Q: What does HSE06+D3 give for CaMgVI6 (P312) (+2% biaxial strain in the (0001) plane, other dimensions held) (remark: without LO-TO splitting)?
A: The ω_max(Γ) is 218 cm⁻¹.

Q: What does AM05 give for NiAs-type MgTe (P63/mmc) (-3% biaxial strain in the (11-20) plane)?
A: The average volume per atom is 25 Å^3/atom.
Measurements on unstrained MgTe (P63mc) find a volume of 32.42 Å³/atom (diffraction).